Computed values

compound & space group & case & method & result & lab value \\
\hline
monazite CePO$_4$ & - & - & r²SCAN0 & total magnetic moment per atom 0.17 μB/atom & - \\
ZnIn2Te4 & I-4 & on the r2SCAN+rVV10 structure & LC-ωPBE & theoretical band gap E$_g$ 5.98 eV & band gap = 1.4 eV (roughly, a direct gap, at an unstated temperature, by optical absorption) \\
MgTe2O5 & Pbcn & - & revPBE & ΔE$_f$ -1.34 eV atom⁻¹ & - \\
intermetallic LaAl & Cmcm & - & vdW-DF3-opt2 & unit-cell parameter a 9.411 Å; b 7.716 Å; c 5.707 Å & - \\
FeLaO$_3$ perovskite & Pnma & - & DFT-LDA & theoretical band gap E$_g$ 0.00 eV & - \\
CdCs$_2$Ge$_3$S$_8$ & P2$_1$2$_1$2$_1$ & - & DFT (PBEsol) & ΔE$_f$ -0.72 eV atom⁻¹ & - \\
portlandite CaO$_2$H$_2$ & - & - & hybrid DFT (HSE06) & unit-cell parameter a 3.599 Å; c 4.988 Å & a = 3.593, c = 4.909 Å (portlandite (CdI2 type), 299 K, X-ray diffraction) \\
rock salt NaF & - & - & r²SCANh & ΔE$_f$ -2.97 eV atom⁻¹ & formation enthalpy = -576.5 kJ/mol (rocksalt, 298 K) \\
barium europium zinc oxide (BaEu$_2$ZnO$_5$) & Pnma & - & r²SCAN0 & unit-cell parameter a 12.468 Å; b 5.757 Å; c 7.157 Å & a = 7.179, b = 12.536, c = 5.791 Å (orthorhombic green phase (BaY2CuO5 type), (Pbnm setting, x-ray powder Rietveld refinement, on the paper's own axes) \\
Ce3Al & P63/mmc & - & rev-vdW-DF2 & unit-cell parameter a 6.686 Å; c 5.188 Å & a = 7.043, c = 5.451 Å (diffraction) \\
alpha-cadmium(II) sulfate & - & - & PET-MAD (a learned potential that was trained on r²SCAN), at its own relaxed structure and not DFT's & atomic volume 12.3 Å3/atom & volume = 12.12 Å³/atom (diffraction) \\
C14 Al$_2$Zr & - & - & DFT-LDA & ΔE$_f$ -0.55 eV atom⁻¹ & formation enthalpy = -168.9 kJ/mol (C14 Laves, MgZn2 type (hP12), 298 K, solution calorimetry in liquid Al) \\